DFT results

HSE06 run on HfScCoNi (space group Amm2) finished: calculated bandgap = 0.00 eV
HSE06 run on SrNiSi₂ (space group R3m) finished: calculated bandgap = 0.00 eV
DD-r²SCANH run on Bi4O7 (space group P-1), +3% biaxial strain in the (100) plane, other dimensions held finished: calculated bandgap = 2.62 eV [experimental value: unstrained Bi4O7 (P-1): band gap 1.89 eV (optical gap quoted from earlier work)]
vdW-DF-cx run on AlB₆N₄P₃ (space group R3m), +1.5% equibiaxial strain in (0001) (remark: doubtful: the gap is so narrow that the bands may be crossed or inverted) finished: calculated bandgap = 0.06 eV